DFT results

HSE run on GaIn2Sr4 (#166) finished: density of states within about 0.2 eV of the Fermi energy = 0.800 states/eV per atom
vdW-DF-cx run on AlCuPt (#216), (110) surface plane, thickness t = 8.2 Å finished: density of states within about 0.2 eV of the Fermi energy = 0.390 states/eV per atom
GGA-PBEsol run on AlPd2Sr (#59), (010) surface plane, thickness t = 13.7 Å (remark: doubtful) finished: density of states within about 0.2 eV of the Fermi energy = 0.400 states/eV per atom
EV93 run on Hf2Y2N3 (#12), (001) surface plane, thickness t = 5.5 Å finished: density of states within about 0.2 eV of the Fermi energy = 0.756 states/eV per atom
HSE run on CoIr (#166), (10-11) surface plane, thickness t = 9.1 Å (remark: doubtful: the cells may be in different spin or electronic states, so their differences needn't come from the stated change) finished: density of states within about 0.2 eV of the Fermi energy = 0.386 states/eV per atom, spin polarization near the Fermi level = 6.61 %, maximum local spin moment = 2.234 μ_B
r²SCAN run on NbTiGe (#139) finished: density of states within about 0.2 eV of the Fermi energy = 0.523 states/eV per atom
TM run on NiSrSi2 (#166) finished: density of states within about 0.2 eV of the Fermi energy = 0.318 states/eV per atom, ⟨v_F⟩ = 6.310 10⁵ m/s
HISS run on Nb2CoNi3 (P63/mmc), (10-10) surface, 12.3 Å film finished: density of states within about 0.2 eV of the Fermi energy = 0.389 states/eV per atom, spin polarization near the Fermi level = -2.52 %, maximum local spin moment = 2.069 μ_B
r²SCAN run on L12 Pd3Mn (#221) finished: density of states within about 0.2 eV of the Fermi energy = 0.785 states/eV per atom, spin polarization near the Fermi level = -28.45 %, maximum local spin moment = 4.119 μ_B [experimental value: Pd3Mn (I4/mmm): ordered moment = 4 μB (for Mn, give or take 0.2, by neutron diffraction, on a polycrystal)]
GGA-PBEsol run on AlZnCa6 (#139), (100) surface plane, thickness t = 7.9 Å (remark: doubtful) finished: density of states within about 0.2 eV of the Fermi energy = 1.060 states/eV per atom
LDA run on GaMn4C2As (#187), (11-20) surface plane, thickness t = 4.4 Å finished: density of states within about 0.2 eV of the Fermi energy = 0.781 states/eV per atom, spin polarization near the Fermi level = -22.94 %, maximum local spin moment = 2.570 μ_B
GGA-PBEsol run on AlYMg (#189) finished: density of states within about 0.2 eV of the Fermi energy = 0.272 states/eV per atom